Computed values

| Formula | Space group | Case | lab value | Theory | Remark | Result |
|---|---|---|---|---|---|---|
| Ga5P2AsSb2 | C2 | Si substituting for P (site 1 of 2), 1 in 6 | - | HSE06 | - | calculated widest gap near the Fermi level 0.797 eV; calculated gap between filled and empty levels 0.000 eV |
| LiMoS2 | P-1 | N_{S} defect (site 3 of 4), 1 in 24 | - | HSE06 | - | calculated widest gap near the Fermi level 1.536 eV; calculated gap between filled and empty levels 1.536 eV; net spin moment of the cell 1 μB; largest spin moment on one atom 0.991 μB |
| MgCd2S3 | Cm | neutral V_{S} defect (site 2 of 6), 36-atom cell | - | HSE06 | - | calculated widest gap near the Fermi level 2.663 eV; calculated gap between filled and empty levels 2.663 eV |
| GaAl5N4P2 | Cm | Ge_{P} defect (site 2 of 2), 1 in 8 | - | DD-r2SCANH | doubtful: a missing or small moment may come from starting with too little spin, or none | calculated widest gap near the Fermi level 0.374 eV; calculated gap between filled and empty levels 0.000 eV; net spin moment of the cell 0.000 μB; largest spin moment on one atom 0.000 μB |
| Ge3Si3N8 | P-6 | Hf substituting for Ge, 1 in 6 | - | M05 | - | calculated widest gap near the Fermi level 5.827 eV; calculated gap between filled and empty levels 5.827 eV |
| MgIn2SnO6 | R3 | neutral Sn vacancy, 40-atom cell | - | MS-B86bl | - | calculated widest gap near the Fermi level 1.319 eV; calculated gap between filled and empty levels 0.000 eV |
| ordered Sr1.25Ca0.75Si | Pm | - | - | TASK | - | calculated widest gap near the Fermi level 1.189 eV; calculated gap between filled and empty levels 1.189 eV |
| brownmillerite Ba2In2O5 | - | S_{O} defect (site 2 of 3), 1 in 20 | Ba2In2O5 (Ima2): optical gap 2.94 eV (at an unstated temperature, by diffuse reflectance spectroscopy, on a polycrystal) | DD-RSH-CAM | - | calculated widest gap near the Fermi level 3.172 eV; calculated gap between filled and empty levels 3.172 eV |